1. Ti5Sb3 (Pnma): GGA-PBEsol V/N 18 Å^3/atom [observed: volume = 19.00 Å³/atom (diffraction)]
2. Ir₇MoN₁₆ (P1): r²SCAN V/N 9 Å^3/atom
3. NbMn₂ Laves phase, NSP calculation: r²SCAN V/N 13 Å^3/atom
4. Ag₂CdGeSe₄ (Pc): r2SCAN+rVV10 V/N 26 Å^3/atom
5. LuAu₂ (I4/mmm): r²SCAN V/N 20 Å^3/atom
6. kusachiite (Bi₂CuO₄): GGA-PBEsol V/N 15 Å^3/atom [observed: volume = 14.96 Å³/atom (2 K, diffraction)]
7. YAlC (Cmcm): rev-vdW-DF2 V/N 16 Å^3/atom
8. Y₂(CN₂)₃ (R3̄c): r²SCAN V/N 16 Å^3/atom
9. Lu12OsTa3O28 (C2): r²SCAN V/N 13 Å^3/atom
10. CuMgV₂O₇ (P2/c): r²SCAN V/N 12 Å^3/atom
11. ScCuPb (P6₃mc): r²SCAN V/N 20 Å^3/atom
12. KTbTe₂ (R3̄m): r²SCAN V/N 36 Å^3/atom
13. Cu₂Nb₃Se₆ (Cmc2₁): r2SCAN+rVV10 V/N 20 Å^3/atom
14. IrNb₁₅N₂₀ (Cm): r²SCAN V/N 11 Å^3/atom
15. Zr3Co8Cu (R-3m): r²SCAN V/N 13 Å^3/atom
16. Na2ZrS3 (C2/m): r²SCAN V/N 21 Å^3/atom
17. Mn (Im3̄m), NSP calculation: r²SCAN V/N 10 Å^3/atom [observed: Mn (I-43m): volume = 12.21 Å³/atom (298 K, diffraction)]
18. Ca4Fe9O17 (C2): r²SCAN V/N 12 Å^3/atom
19. TaPt₃ (P2₁/m): r²SCAN V/N 16 Å^3/atom [observed: volume = 15.35 Å³/atom (diffraction)]
20. Ca2SnO4 (P4122): HSE V/N 15 Å^3/atom [observed: Ca2SnO4 (Pbam): volume = 13.02 Å³/atom (diffraction)]
21. HfN (P6₃/mmc): r²SCAN V/N 12 Å^3/atom [observed: HfN (Fm-3m): volume = 11.53 Å³/atom (diffraction)]
22. P₄O₆ (I4̄3m): r2SCAN+rVV10 V/N 18 Å^3/atom [observed: P4O6 (P21/m): volume = 16.60 Å³/atom (diffraction)]
23. MgBe₂Se₃ (Cc): r2SCAN+rVV10 V/N 20 Å^3/atom
24. CsK15Bi8Cl40 (P1): HSEsol V/N 27 Å^3/atom
25. Rb₁₆SrHg₇F₃₂ (P4/mmm): r²SCAN V/N 21 Å^3/atom
26. VCd7Si8As4P12 (P1): HSE V/N 22 Å^3/atom
27. BaSr(O2)2 (Cmmm): r2SCAN+rVV10 V/N 15 Å^3/atom
28. KSc₄S₆ (Cmcm): r2SCAN+rVV10 V/N 21 Å^3/atom
29. LaPr₃ (I4/mmm): r²SCAN V/N 37 Å^3/atom
30. Y₃C₂ (Fddd): r2SCAN+rVV10 V/N 20 Å^3/atom
31. MgTi3N4 (Cmmm): r²SCAN V/N 10 Å^3/atom
32. Bi₂Sn₃Te₆ (R3̄m): r²SCAN V/N 34 Å^3/atom